DFT results

tetragonal C2RuU2 (space group No. 139) by r2SCAN meta-GGA → largest atomic magnetic moment 0.90 μ_B, modulus of the electron spin polarization P(EF) 53 %
tetragonal AgF4 (space group No. 139) by DFT (PBE) → atomic volume 16 Å³/atom
orthorhombic sodium metaborate (space group No. 33) by r2SCAN meta-GGA → bulk modulus 159 GPa
Y2CdO4 (space group Fd-3m) by r2SCAN+U → calculated band gap Eg 3.1 eV
minrecordite (C2CaO6Zn) by DFT (PBE) → enthalpy of formation -1.8 eV atom⁻¹
cubic MoRu2Zn (space group No. 225) by r2SCAN meta-GGA → ρ 10.78 g cm⁻³, formation energy with respect to competing phases -26 meV/atom, cohesive energy (E_coh) 5.04 eV atom⁻¹, DOS at the Fermi level 0.19 per eV per atom
trigonal Br2Ca2S (space group No. 164) by G0W0 with spin-orbit coupling → calculated band gap Eg 6.0 eV
L12 Fe3Ge by r2SCAN meta-GGA → largest atomic magnetic moment 2.73 μ_B, saturation magnetisation μ_0M_s 1.85 T, modulus of the electron spin polarization P(EF) 19 %, ferromagnetic stabilization energy relative to the lowest competing magnetic order 157.4 meV per magnetic atom [observed: ordered moment = 2.2 μB (for Fe, magnetization and Mossbauer spectroscopy), saturation moment per atom = 1.65 μB (cubic)]
I2O5 (space group P21/c) by diffusion Monte Carlo on cohesion (with LDA's fixed nodes, against r2SCAN+rVV10) → DMC correction to the cohesive energy -0.33 eV atom⁻¹
LaH(CN2) (space group Cmcm) by r2SCAN+rVV10 → ρ 4.55 g cm⁻³, formation energy with respect to competing phases 15 meV/atom, cohesive energy (E_coh) 5.66 eV atom⁻¹
Ba2OsO6 (space group Fm-3m) by DFT (PBE) → enthalpy of formation -1.9 eV atom⁻¹
CsCuF4 (space group I4/mcm) by r2SCAN meta-GGA → atomic volume 20 Å³/atom